Calculated properties

According to r2SCAN, SrPdAgGa2 (space group P4/nmm) has a volume per atom of 21 Å³ per atom.

According to r2SCAN, orthorhombic CrO4Pd (space group Cmcm, no. 63) has a volume per atom of 13 Å³ per atom.

According to r2SCAN+U, trigonal Ni4O9Ta2 (space group P-3c1, no. 165) has a volume per atom of 11 Å³ per atom.

According to r2SCAN+rVV10, MgMo6Te6 (space group C2/m) has a volume per atom of 25 Å³ per atom.

According to r2SCAN, Hf6MoIr5 (space group Cmmm) has a volume per atom of 17 Å³ per atom.

According to r2SCAN, Y6ZnGa2 (space group Immm) has a volume per atom of 27 Å³ per atom.

According to r2SCAN, rhombohedral Ba2CuPd3 (space group R-3m, no. 166) has a volume per atom of 21 Å³ per atom.

According to r2SCAN, trigonal GaIn2Mg7 (space group P3m1, no. 156) has a volume per atom of 23 Å³ per atom.

At the r2SCAN level, monoclinic Ag2S2Se2SiSr (space group C2, no. 5) shows a volume per atom of 24 Å³ per atom.

At the r2SCAN+rVV10 level, Nb(O2)F5 (space group Imm2) shows a volume per atom of 15 Å³ per atom.

According to r2SCAN+U, VF3 (space group C2/c) has a volume per atom of 13 Å³ per atom. In the lab, VF3 (R-3c) shows a volume of 12.95 Å³/atom (diffraction).

At the r2SCAN level, hexagonal As2CoHf2 (space group P63/mmc, no. 194) shows a volume per atom of 17 Å³ per atom.

At the r2SCAN level, Ta3W3Mo2 (space group Immm) shows a volume per atom of 16 Å³ per atom.

At the r2SCAN level, C14 Laves phase ErRe2 shows a volume per atom of 18 Å³ per atom.

According to r2SCAN, C14 CeOs2 (space group P63/mmc, no. 194) has a volume per atom of 18 Å³ per atom.

At the r2SCAN level, orthorhombic B4HoOs (space group Pbam, no. 55) shows a volume per atom of 10 Å³ per atom.